DFT results

Compound; Symmetry; Theory; Remark; Result; lab value
PrNi4Sn2; No. 140; r2SCAN; -; cell volume per atom 16.5 A^3/atom; -
MgCuSn; No. 216; r2SCAN; -; enthalpy of formation -0.19 eV per atom; -
Pb2GaNbO6; R3m; r2SCAN; -; total magnetic moment per atom 0.00 μB per atom; -
spinel CdSc2Se4; -; r²SCAN+rVV10; -; "frequency of the lowest-lying optic mode at the zone centre 62 cm-1; highest Γ-point phonon frequency including LO–TO splitting 303 cm-1"; -
La2ThO4Te; P4/mmm; r2SCAN; -; "conduction-band density of states effective mass 0.73 mₑ; smallest principal value of the conduction-band effective mass tensor 0.64 mₑ; heaviest principal electron mass 1.22 mₑ; energy separation to the next conduction band at the CBM 0.34 eV; DOS effective mass md* for holes 4.37 mₑ; hole effective mass in the lightest direction 0.45 mₑ"; -
LiAsP2O7; No. 4; r2SCAN; -; enthalpy of formation -2.11 eV per atom; -
BaIr2B2; No. 70; r2SCAN; -; enthalpy of formation -0.61 eV per atom; -
CsAu2Cd2; No. 139; r²SCAN+rVV10, from the Fermi surface; -; mean plasma energy ħω_p 4.71 eV; -
BaAuGe; No. 194; r2SCAN; the magnetic order is undecided; "highest magnetic moment on any atom 0.04 μ_B; magnetic polarization J 0.02 T; absolute spin polarisation at the Fermi level 18 %"; -
PdSb; No. 221; r2SCAN; -; "α_sol (flat surface) 32 %; −ε1/ε2 at 800 nm 1.02; R(800 nm) 73 %; visible light transmission (VLT) at 10 nm film thickness 33 %; ΔR between polarizations at 800 nm 0 points"; -
CsNbOF4; No. 75; HSE06; -; theoretical minimum vertical gap between the valence and conduction bands 6.49 eV; -
Pb3(CN2)S2; C2/m; r2SCAN; -; ion-clamped dielectric constant (r²SCAN) 8.60; -
Ga(NH3)H3; No. 160; r²SCAN+rVV10; -; cell volume per atom 9.6 A^3/atom; -
half-Heusler LiMgBi; -; r²SCAN+rVV10; -; enthalpy of formation -0.53 eV per atom; -
CaY4As4; I4/mmm; r2SCAN; -; enthalpy of formation -1.58 eV per atom; -
Zr3Mo2Si3B; No. 193; a learned potential, which relaxed it where DFT didn't; -; "MLIP-relaxed volume 15.32 A^3/atom; MLIP formation energy of the MLIP-relaxed structure -0.746 eV per atom; energy above hull after MLIP-only relaxation 78 meV per atom"; -
Ga2GeO5; P-1; an optimally tuned hybrid (PBE-based); -; "tuned short-range exact-exchange admixture 28.0 %; mean-square spread of the Wannier orbital chosen for optimal tuning 0.91 Å²"; -
monoclinic Cu2SiS3; -; HSE06; -; theoretical minimum vertical gap between the valence and conduction bands 2.51 eV; band gap = 2.56 eV (powder)
Li3Bi3Se2S4; No. 12; HSE06; -; theoretical band gap 1.36 eV; -
BeSn2OF4; No. 2; r²SCAN+rVV10; -; "volumetric mass density 4.96 g/cm3; formation energy with respect to competing phases 22 meV per atom; atomization energy per atom 4.73 eV per atom"; -
CsSnI3; P4/mbm; r2SCAN; -; "largest principal effective mass of holes 0.107 mₑ; vertical energy spacing from the valence band edge to the next band below 1.42 eV"; -
Y3C4Br2; No. 12; r²SCAN+rVV10, from the Fermi surface; -; mean plasma energy ħω_p 3.34 eV; -
YAgAl3; No. 119; r2SCAN; -; total magnetic moment per atom 0.00 μB per atom; -
Ra2CaBr6; P-62m; r²SCAN+rVV10; -; total (electronic + ionic) dielectric constant 10.5; -